Calculated properties

## Zr4InC3 [P6_3/mmc]
r²SCAN results
mean atomic volume: 16 Å³/atom

## KBa2I5 [P2_1/c]
r²SCAN+rVV10 results
mean atomic volume: 43 Å³/atom

## Ag2Ga2Se3S [C2]
HSE06+D3 results
mean atomic volume: 23 Å³/atom

## NaPt2Ga4 [Pnma]
r²SCAN results
mean atomic volume: 17 Å³/atom

## In2SnTe [I-42d]
r²SCAN+rVV10 results
mean atomic volume: 36 Å³/atom

## YPd3Al2 [P6_3/mmc]
r²SCAN+rVV10 results
mean atomic volume: 17 Å³/atom

## monoclinic In2Ge2O7
r²SCAN results
mean atomic volume: 13 Å³/atom
measured: volume = 12.73 Å³/atom (300 K, diffraction)

## Ta5GaGe2 [I4/mcm]
r²SCAN results
mean atomic volume: 16 Å³/atom

## Nb4ZnC3 [P63/mmc]
r²SCAN results
mean atomic volume: 13 Å³/atom

## Ba2NbO(PO4)2F [P2_1]
r²SCAN results
mean atomic volume: 15 Å³/atom

## Zr26IrP27 [Fm-3m]
r²SCAN results
mean atomic volume: 18 Å³/atom

## Ca5Sb2Te2 [R-3m]
HSE06 results
mean atomic volume: 34 Å³/atom

## Sr2IrO3 [Immm]
r²SCAN results
mean atomic volume: 15 Å³/atom

## La2PTe [R-3m]
r²SCAN results
mean atomic volume: 31 Å³/atom

## MgSb2O6 [P-31m]
r²SCAN results
mean atomic volume: 12 Å³/atom
measured: MgSb2O6 (P42/mnm): volume = 10.97 Å³/atom (diffraction)

## Pb2Te3 [C2/c]
r²SCAN+rVV10 results
mean atomic volume: 34 Å³/atom